Simulation summary

Experimentally, BiPbO2Cl (tetragonal Sillen X, I4/mmm) has a bulk modulus of 56 GPa (powder, 300 K, high-pressure synchrotron XRD). Calculations on perite (BiPbO2Cl) with DFT (r2SCAN) yield a computed logarithmic volume derivative of the minimum direct bandgap of 2.48 eV and a bulk modulus −V(∂P/∂V) of 48.3 GPa.

Calculations on C5H7BClNO2 (Pc) with r2SCAN+rVV10 yield a computed logarithmic volume derivative of the minimum direct bandgap of 0.26 eV and a bulk modulus −V(∂P/∂V) of 15.9 GPa.

With DFT (r2SCAN), we obtain for silver chromium hafnium sulfide (AgCrHfS4) (P2/m, monoclinic) a computed logarithmic volume derivative of the minimum direct bandgap of 3.72 eV, a logarithmic derivative of the magnetic moment with respect to volume of 0.18 and a bulk modulus −V(∂P/∂V) of 56.4 GPa.

Calculations on Ba6Sb3P (P2_1/c, monoclinic) with r2SCAN+rVV10 yield a computed logarithmic volume derivative of the minimum direct bandgap of 0.09 eV and a bulk modulus −V(∂P/∂V) of 25.0 GPa.

With DFT (r2SCAN), we obtain for rubidium technetium hydride (Rb2TcH9) (P-62m, hexagonal) a computed logarithmic volume derivative of the minimum direct bandgap of 0.95 eV and a bulk modulus −V(∂P/∂V) of 17.1 GPa.

With DFT (r2SCAN), we obtain for thallium bismuth chromium oxide (TlBiCr2O8) (P-3, trigonal) a computed logarithmic volume derivative of the minimum direct bandgap of 2.16 eV and a bulk modulus −V(∂P/∂V) of 13.8 GPa.

Calculations on Ti2Ni-type PtHf2 with DFT (r2SCAN) yield a computed logarithmic volume derivative of the minimum direct bandgap of 1.18 eV and a bulk modulus −V(∂P/∂V) of 160 GPa.

In the lab, LaGaO3 (Pnma) shows a bulk modulus of 172 GPa (isothermal equation of state from diffraction to 2.2 GPa). With DFT (r2SCAN), we obtain for LaGaO3 (lanthanum gallate) (Pm-3m, cubic) a computed logarithmic volume derivative of the minimum direct bandgap of -1.46 eV and a bulk modulus −V(∂P/∂V) of 200 GPa.

Calculations on BaGeB2Se6 (P1, triclinic) with DFT (r2SCAN) yield a computed logarithmic volume derivative of the minimum direct bandgap of 1.11 eV and a bulk modulus −V(∂P/∂V) of 37.8 GPa.

Experimentally, ScVO4 (zircon, I41/amd) has a bulk modulus of 178 GPa (300 K, high-pressure powder XRD). With DFT (r2SCAN), we obtain for ScVO4 (scandium vanadate) (Cmcm, orthorhombic) a computed logarithmic volume derivative of the minimum direct bandgap of -1.36 eV and a bulk modulus −V(∂P/∂V) of 85.7 GPa.

Calculations on silver gold fluoride (Ag6AuF12) (P-1, triclinic) with DFT (r2SCAN) yield a computed logarithmic volume derivative of the minimum direct bandgap of 1.10 eV, a logarithmic derivative of the magnetic moment with respect to volume of -1.78 and a bulk modulus −V(∂P/∂V) of 43.5 GPa.

Calculations on C26H32F2S2 (P-1) with r2SCAN+rVV10 yield a computed logarithmic volume derivative of the minimum direct bandgap of 2.20 eV and a bulk modulus −V(∂P/∂V) of 10.8 GPa.

With DFT (r2SCAN), we obtain for rhombohedral neodymium aluminum borate (remark: 4f levels left out) a computed logarithmic volume derivative of the minimum direct bandgap of -2.44 eV and a bulk modulus −V(∂P/∂V) of 191 GPa.

Calculations on C12H6MnN2O4 (C2/c) with r2SCAN+rVV10 yield a computed logarithmic volume derivative of the minimum direct bandgap of 1.37 eV, a logarithmic derivative of the magnetic moment with respect to volume of 0.03 and a bulk modulus −V(∂P/∂V) of 9.8 GPa.

With r2SCAN+rVV10, we obtain for struvite-type TlMgAsO4·6H2O a computed logarithmic volume derivative of the minimum direct bandgap of -3.72 eV and a bulk modulus −V(∂P/∂V) of 46.6 GPa.

Experimentally, As2S3 (monoclinic alpha (orpiment), P21/c) has a bulk modulus of 13.3 GPa (300 K, high-pressure powder XRD). With r2SCAN+rVV10, we obtain for As2S3 (arsenic(III) sulfide) (R-3m, rhombohedral) a computed logarithmic volume derivative of the minimum direct bandgap of 3.87 eV and a bulk modulus −V(∂P/∂V) of 34.6 GPa.

With r2SCAN+rVV10, we obtain for tungsten molybdenum telluride (W2MoTe6) (P3m1, trigonal) a computed logarithmic volume derivative of the minimum direct bandgap of -1.05 eV and a bulk modulus −V(∂P/∂V) of 29.6 GPa.

Calculations on Sc4SeS5 (C2/m, monoclinic) with DFT (r2SCAN) yield a computed logarithmic volume derivative of the minimum direct bandgap of 3.76 eV and a bulk modulus −V(∂P/∂V) of 52.9 GPa.

With r2SCAN+rVV10, we obtain for calcium tin phosphide (CaSn2P2) (P6_3/mmc, hexagonal) a computed logarithmic volume derivative of the minimum direct bandgap of 1.49 eV and a bulk modulus −V(∂P/∂V) of 19.9 GPa.

With r2SCAN+rVV10, we obtain for lanthanum silver tin selenide (LaAgSnSe3) (P2_1/m, monoclinic) a computed logarithmic volume derivative of the minimum direct bandgap of 6.15 eV and a bulk modulus −V(∂P/∂V) of 36.1 GPa.

Calculations on LaBS3 (C2/m, monoclinic) with DFT (r2SCAN) yield a computed logarithmic volume derivative of the minimum direct bandgap of 2.99 eV and a bulk modulus −V(∂P/∂V) of 59.4 GPa.

Calculations on C23H18Ag2N12 (P1, triclinic) with r2SCAN+rVV10 yield a computed logarithmic volume derivative of the minimum direct bandgap of 0.30 eV and a bulk modulus −V(∂P/∂V) of 12.9 GPa.

Calculations on ZnAl2S4 (zinc thioaluminate) (I-42m, tetragonal) with DFT (r2SCAN) yield a computed logarithmic volume derivative of the minimum direct bandgap of 2.29 eV and a bulk modulus −V(∂P/∂V) of 53.0 GPa.

Calculations on Sr2SiS4 (P21/m) with DFT (r2SCAN) yield a computed logarithmic volume derivative of the minimum direct bandgap of 2.62 eV and a bulk modulus −V(∂P/∂V) of 38.0 GPa.